AlGa₅N₆ in #157 by r2SCAN -> ΔE_f -0.82 eV/atom
NbSi in Pm-3m by LDA (remark: doubtful: it includes the strain energy of another functional's geometry) -> ΔE_f -0.24 eV/atom
V5RhGa2 in P-4m2 by r2SCAN -> ΔE_f -0.40 eV/atom
GaGe₂SnSr₂Zn₄ in #38 by r2SCAN -> ΔE_f -0.42 eV/atom
Al₅Zn₃ in #166 by r2SCAN -> ΔE_f 0.04 eV/atom
SrPb5Se6 in C2/m by HSE06 -> ΔE_f -0.88 eV/atom
BeCd₂Te₄Zn in #160 by BEEF-vdW -> ΔE_f -0.36 eV/atom
KGeAs in R3m by PBEsol+D3(BJ) (remark: doubtful: it includes the strain energy of another functional's geometry) -> ΔE_f -0.32 eV/atom
AlB2-type B₂Sc by RPA@r2SCAN -> ΔE_f -0.88 eV/atom; vs lab value: formation enthalpy -307 kJ/mol, or -1.06 eV/atom (298 K, solute-solvent drop calorimetry)
ScCu2Sn3 in P6/mmm by r2SCAN -> ΔE_f 0.18 eV/atom
Cl₆LaY₅ in #8 by LDA (remark: doubtful: it includes the strain energy of another functional's geometry) -> ΔE_f -1.62 eV/atom
GeN₈Sc₆Zn in #111 by PBEsol -> ΔE_f -1.28 eV/atom
AlCuLaSi₂ in #119 by HSE06 (remark: doubtful: it includes the strain energy of another functional's geometry) -> ΔE_f -0.53 eV/atom
Ca₂HSb in #129 by LDA -> ΔE_f -1.02 eV/atom
AgCu₅ in #123 by LDA -> ΔE_f 0.05 eV/atom
Al₄As₃InN₂ in #160 by PBEsol -> ΔE_f -0.27 eV/atom
Ga2B2As3Sb in R3m by LDA -> ΔE_f 0.05 eV/atom
B12SiC in R3m by r2SCAN -> ΔE_f -0.01 eV/atom
AlInNSb in #17 by MACE-MPA-0 (machine-learned potential) -> ΔE_f -0.17 eV/atom
CaHfPt2 in P4/mmm by mBEEF -> ΔE_f -1.10 eV/atom
LiPSSe in #6 by PBEsol -> ΔE_f -0.62 eV/atom
KCsO in P4/nmm by r2SCAN -> ΔE_f -0.97 eV/atom
Mg₂STe₄Zn₃ in #160 by HSE06 -> ΔE_f -0.78 eV/atom
AuLaOSe in #129 by PBEsol -> ΔE_f -1.90 eV/atom
TaCo3S4 in P-43m by PBEsol (remark: not the ground state; doubtful: the run may have ended in a false, metastable or unconverged electronic or spin state) -> ΔE_f -0.45 eV/atom
RuTaW₄ in #164 by PBEsol -> ΔE_f 0.01 eV/atom
InLaYZn in #216 by MACE-MPA-0 (machine-learned potential) -> ΔE_f -0.42 eV/atom
Al₂As₃In₆Sb₅ in #8 by r2SCAN+SOC -> ΔE_f -0.31 eV/atom
Sc2RuNi in P4/mmm by RPA@PBEsol (remark: doubtful: it includes the strain energy of another functional's geometry) -> ΔE_f -0.56 eV/atom
AsCdGaS in #160 by rSCAN (remark: doubtful: it includes the strain energy of another functional's geometry) -> ΔE_f -0.63 eV/atom
Al₃NbTi₂ in #65 by OFR2 -> ΔE_f -0.42 eV/atom
CuS₄Sb in #15 by r2SCAN+D3(BJ) -> ΔE_f -0.06 eV/atom